DFT results

AM05 predicts that Tl2PdF3Br (Amm2, No. 38) has an average volume per atom of 23 A^3/atom.
PBEsol gives ZrMoGe2Sb2 (P4mm) an average volume per atom of 19 A^3/atom.
HSE12s predicts that VWRhPt (Pmmm, No. 47) has an average volume per atom of 14 A^3/atom.
r2SCAN+D3(BJ) gives Br (R-3m, No. 166) an average volume per atom of 35 A^3/atom. Experimentally, Br (Cmce) has a volume of 32.57 Å³/atom (123 K, diffraction).
PET-OMat-S (machine-learned potential) gives rock-salt CaSe an average volume per atom of 27 A^3/atom.
r²SCAN predicts that Hf2ZrTi3N6 (C2/m, No. 12) (at a pressure of 6 GPa) has an average volume per atom of 10 A^3/atom.
LDA predicts that AgInGa4S4Se4 (P-42m, No. 111) has an average volume per atom of 23 A^3/atom.
PET-OMAD-S (machine-learned potential) gives Ni2Ga2Al (P-3m1, No. 164) (under biaxial strain of +1% in the (0001) plane) an average volume per atom of 14 A^3/atom.